[PBEsol] α-quartz GeO2 (P3221), Al substituting for Ge, 16.7% Al: net spin magnetic moment per cell = 1 μ_B, largest local spin magnetic moment μ_spin = 0.164 μ_B
[PBEsol] GaAl5P3As3 (P3m1), neutral phosphorus self-interstitial (P(i)), periodic cell with 48 atoms (remark: doubtful): largest local spin magnetic moment μ_spin = 0.142 μ_B
[PBE] InBi (P4/nmm), (100) surface, 14.7 Å film (remark: doubtful: it includes the strain energy of another functional's geometry): surface energy σ = 0.40 J m-2
[r²SCAN] L11 NiCu: average electron speed at the Fermi level = 3.707 10⁵ m/s
[PBE] C2GeSi5 (010) surface (Cm), t_film = 10.6 Å: avg. NN distance r_NN = 1.908 angstrom, film thickness (nucleus to nucleus) = 9.711 angstrom, shortest interatomic distance = 1.533 angstrom
[PW91] Al2CS (R3m), (11-20) surface, 6.9 Å film: ionisation energy = 4.88 eV
[PET-OMAD-S (machine-learned potential)] HfZrN2 (C2/m) (remark: without LO-TO splitting): highest-frequency Γ mode without LO–TO splitting = 549 cm-1
[LDA] B2 RuAl (Pm-3m): unit-cell edge length a = 2.955 angstrom, ρ = 8.243 g/cm^3, avg. NN distance r_NN = 2.559 angstrom, shortest interatomic distance = 2.559 angstrom [expt.: a = 2.992 Å (diffraction), density = 7.95 g/cm³ (B2)]